Computed values

| Compound | Symmetry | Case | experiment | Method | Remark | Result |
|---|---|---|---|---|---|---|
| Ba2GaUO6 | Fm-3m | - | - | r2SCAN+U | - | formation energy -3.15 eV per atom |
| RuMg3Gd2 | P4/mmm | - | - | r2SCAN meta-GGA | the magnetic order is undecided | largest atomic moment 7.10 μB; magnetisation 0.00 T; size of the spin polarisation at Fermi level 0.0 %; lead of parallel spins over the best other order -1 meV per magnetic atom |
| InPd2Sc2 | Cmmm | - | - | r2SCAN meta-GGA | - | net magnetic moment 0.00 μB per atom |
| ullmannite-type IrSbS | - | - | density 10.5 g/cm³ (tolovkite) | r2SCAN meta-GGA | - | density 10.26 g/cm³; cohesive energy 4.80 eV/atom |
| Fe3Zr2Si | P63/mmc | - | - | r2SCAN meta-GGA | - | volume 14.6 Å³ per atom |
| SnNbMn2 | Fm-3m | - | - | r2SCAN meta-GGA | - | volume 16.6 Å³ per atom |
| PrB2 | P6/mmm | - | - | DFT (PBE) | - | bulk modulus 134 GPa |
| Sn2AlYb2Li | P-6m2 | - | - | r2SCAN meta-GGA | - | density 7.36 g/cm³; cohesive energy 3.18 eV/atom; states at Fermi level 0.547 per eV per atom |
| NbBa2Li3N4 | C2/c | - | - | r2SCAN meta-GGA | - | calculated band gap 2.82 eV |
| Na2ZnSn2S6 | Fdd2 | ion: Na, by: vacancy, directions: 1 | - | a learned potential (on structures that it relaxed and DFT didn't) | - | migration barrier for Na by vacancies, by a learned potential 0.25 eV |
| CsFe2O4 | P-1 | - | - | r2SCAN+U | - | calculated least direct gap 0.83 eV |
| Hf3Nb2Ga4 | P63/mcm | - | - | r2SCAN meta-GGA | - | net magnetic moment 0.00 μB per atom |
| AuNaS | Cmcm | - | - | HSE06 hybrid DFT | - | calculated least direct gap 3.22 eV |
| ordered Rb0.75K0.25Br | Pm-3m | - | - | r2SCAN meta-GGA | - | net magnetic moment 0.00 μB per atom |
| Ag3PS4 | R3 | - | Ag3PS4 (Pmn21): volume 21.32 Å³/atom (diffraction) | r2SCANh | - | volume 21.5 Å³ per atom |
| InCu5Ti2 | P4/mmm | - | - | r2SCAN meta-GGA | - | formation energy -0.12 eV per atom |
| scheelite-type BaMoO4 | I41/a | - | - | DFT (PBE) | - | shear modulus 23 GPa; Young's modulus 61 GPa |
| CuLaBaSe3 | Cmcm | - | - | r2SCAN meta-GGA | - | density 5.67 g/cm³; energy above competing phases -48 meV/atom; cohesive energy 4.78 eV/atom |
| FeNa4O3 | Cc | - | - | r2SCAN meta-GGA | - | net magnetic moment 0.00 μB per atom |
| CaBrCl | F-43m | - | - | DFT (PBE) | - | formation energy -2.25 eV per atom |
| Al2BO3F3 | R32 | - | - | r2SCAN meta-GGA | - | net magnetic moment 0.00 μB per atom |
| MnSe | R32 | - | MnSe (P63mc): volume 24.70 Å³/atom (diffraction) | DFT (PBE) | - | volume 19.6 Å³ per atom |
| ZrTa2B6 | P63/mmc | compare: mixture | - | PBE against the same mixture | - | energy in PBE above the mixture of its competing phases 23 meV per atom |
| AlF3·H2O | Cm | - | - | r2SCAN+rVV10 | - | formation energy -2.67 eV per atom |
| PaCAs | P4/nmm | - | - | r2SCAN meta-GGA | - | net magnetic moment 0.00 μB per atom |
| Sr3Mg3P4 | Cmc21 | - | - | r2SCAN+rVV10 | - | net magnetic moment 0.00 μB per atom |
| TlAu3Ba4 | Im-3m | - | - | DFT (PBE) | - | formation energy -0.61 eV per atom |
| AlNa5O4 | C2/c | - | - | DFT (PBE) | - | formation energy -1.77 eV per atom |
| RuKP | P4/nmm | - | - | r2SCAN meta-GGA | - | bulk modulus 21 GPa |
| TiOF2 | R-3 | - | - | DFT (PBEsol) | - | net magnetic moment 0.00 μB per atom |
| CaSr2F6 | Immm | - | - | r2SCAN meta-GGA | - | electronic permittivity by r2SCAN 2.17 |
| WSrO4 | I-42m | - | - | HSE06 hybrid DFT | - | calculated band gap 6.25 eV |